DFT results

Formula & Symmetry & System & Method & Remark & Result & expt. \\
\hline
ordered MgSe₀.₂₅Te₀.₇₅ & P3m1 & neutral magnesium vacancy (site 3 of 4), -1% biaxial strain in the (0001) plane of the ordered structure, 32-atom supercell & DFT-LDA & doubtful: the moment doesn't fit the electron count, so bands are partly filled on this k-mesh & calculated largest gap near E_F 2.150 eV; calculated ε(lowest unoccupied) − ε(highest occupied) 0.000 eV & - \\
Sc₂InN₃ & P-3m1 & magnesium incorporated on the indium sublattice, 1/8 substitution & r2SCAN meta-GGA & - & calculated largest gap near E_F 1.256 eV; calculated ε(lowest unoccupied) − ε(highest occupied) 0.000 eV & - \\
wurtzite cadmium monosulfide & - & gold incorporated on the cadmium sublattice, 1/18 substitution & DFT (PBE) & - & calculated largest gap near E_F 0.763 eV; calculated ε(lowest unoccupied) − ε(highest occupied) 0.000 eV & undoped CdS (hexagonal, P63mc): band gap 2.42 eV \\
cubic strontium titanium trioxide & Pm-3m & fluorine incorporated on the oxygen sublattice, 1/24 substitution & DFT-LDA & - & calculated largest gap near E_F 1.785 eV; calculated ε(lowest unoccupied) − ε(highest occupied) 0.000 eV & undoped SrTiO3 (perovskite, Pm-3m): band gap 3.25 eV (ellipsometry) \\
ordered CdS₀.₅Se₀.₅ & P-4m2 & neutral sulfur-on-selenium antisite, +1.5% biaxial strain in the (001) plane, 32-atom supercell & HSE06@PBE & - & calculated largest gap near E_F 1.605 eV; calculated ε(lowest unoccupied) − ε(highest occupied) 1.605 eV & - \\
BaCd₂P₂ & P-3m1 & - & HSE06@PBE & - & calculated largest gap near E_F 1.501 eV; calculated ε(lowest unoccupied) − ε(highest occupied) 1.501 eV & band gap 1.46 eV (powder, photoluminescence) \\
GaAl₂Sb₂As & Cm & - & DFT (PBEsol) & doubtful & calculated largest gap near E_F 0.515 eV; calculated ε(lowest unoccupied) − ε(highest occupied) 0.515 eV & - \\
aluminum orthoniobate & Pnc2 & cobalt incorporated on the aluminum sublattice, 1/4 substitution & HSE06 hybrid DFT & - & calculated largest gap near E_F 4.050 eV; calculated ε(lowest unoccupied) − ε(highest occupied) 4.050 eV & - \\
ZrSiO4 & C2 & - & DFT (PBEsol) & - & calculated largest gap near E_F 3.923 eV; calculated ε(lowest unoccupied) − ε(highest occupied) 3.923 eV & ZrSiO4 (phase not stated): band gap 6.5 eV \\
ordered ScIn₀.₅Ga₀.₅O₃ & Cm & - & RPBE & - & calculated largest gap near E_F 3.569 eV; calculated ε(lowest unoccupied) − ε(highest occupied) 3.569 eV & - \\
germanium disulphide & Ibam & aluminum incorporated on the germanium sublattice, (001)-oriented, in-plane biaxial strain of -2.4%, 1 of 12 sites doped & r2SCAN meta-GGA & - & calculated largest gap near E_F 1.723 eV; calculated ε(lowest unoccupied) − ε(highest occupied) 0.000 eV & undoped GeS2 (phase not stated): band gap 3.4 eV \\
2H-tungsten(IV) selenide & P6₃/mmc & bromine incorporated on the selenium sublattice, doped with 6.25% bromine and biaxially strained by +1% in the (0001) plane & HSEsol & doubtful: the k-mesh, or the interpolation on it, may be too coarse & calculated largest gap near E_F 0.661 eV; total spin moment m_s of the cell 1 μB; highest spin moment of any atom 0.305 μB & WSe2 (P63/mmc): band gap 1.2 eV (n-type) \\
Ba₂ScTaO₆ & Amm2 & nitrogen incorporated on the oxygen sublattice (next to 2 Ta), 1/18 substitution & HSEsol & - & calculated largest gap near E_F 1.741 eV; calculated ε(lowest unoccupied) − ε(highest occupied) 0.411 eV; total spin moment m_s of the cell 0.999 μB; highest spin moment of any atom 0.452 μB & undoped Ba2ScTaO6 (Fm-3m): band gap 4.66 eV (powder, diffuse reflectance) \\
ordered Mg₀.₂Hg₀.₂Zn₀.₆S & Cm & - & SCAN & - & calculated largest gap near E_F 1.275 eV; calculated ε(lowest unoccupied) − ε(highest occupied) 1.275 eV & - \\
Mg3Zn2O5 & R-3m & neutral Mg vacancy (site 2 of 2), 40-atom cell & DFT (PBE) & doubtful: the moment doesn't fit the electron count, so bands are partly filled on this k-mesh & calculated largest gap near E_F 2.520 eV; calculated ε(lowest unoccupied) − ε(highest occupied) 0.000 eV & - \\
CdI2-type hafnium(IV) sulfide & - & nitrogen incorporated on the sulfur sublattice, doped with 5.56% nitrogen and biaxially strained by +3% in the (0001) plane & PBE+D3(BJ) & - & calculated largest gap near E_F 1.107 eV; calculated ε(lowest unoccupied) − ε(highest occupied) 0.000 eV & undoped HfS2 (1T layered, P-3m1): band gap 2.0 eV \\
AlSi₂TaO₈ & I-4m2 & - & HSE06@PBE & - & calculated largest gap near E_F 6.011 eV; calculated ε(lowest unoccupied) − ε(highest occupied) 6.011 eV & - \\
gamma-GaSe & R3m & - & PBE+D3(BJ) & - & calculated largest gap near E_F 0.775 eV; calculated ε(lowest unoccupied) − ε(highest occupied) 0.775 eV & band gap 2.0 eV \\
ordered GaSe₀.₇₅S₀.₂₅ & - & cadmium incorporated on the gallium sublattice (site 4 of 4) in a sheet, 1/16 substitution & SCAN & - & calculated largest gap near E_F 1.792 eV; calculated ε(lowest unoccupied) − ε(highest occupied) 0.307 eV & - \\
zinc monosulfide & Cm & - & DFT-LDA & - & calculated largest gap near E_F 2.262 eV; calculated ε(lowest unoccupied) − ε(highest occupied) 2.262 eV & ZnS (phase not stated): band gap 3.66 eV (direct, bulk) \\
W3S4Se2 & - & Sb substituting for Se in a sheet, 12.5% Sb & GFN1-xTB (tight binding) & - & calculated largest gap near E_F 1.686 eV; calculated ε(lowest unoccupied) − ε(highest occupied) 0.000 eV & - \\
zinc-blende tin monocarbide & F-43m & - & PBE+D3(BJ) & - & calculated largest gap near E_F 1.350 eV; calculated ε(lowest unoccupied) − ε(highest occupied) 1.350 eV & - \\
GeSi3O8 & C2/m & N substituting for O (site 1 of 3), 1 in 24 & PBE0 & doubtful & calculated largest gap near E_F 3.657 eV & - \\
SiSSe & P1 & - & HSE06@PBE & - & calculated largest gap near E_F 3.499 eV; calculated ε(lowest unoccupied) − ε(highest occupied) 3.499 eV & - \\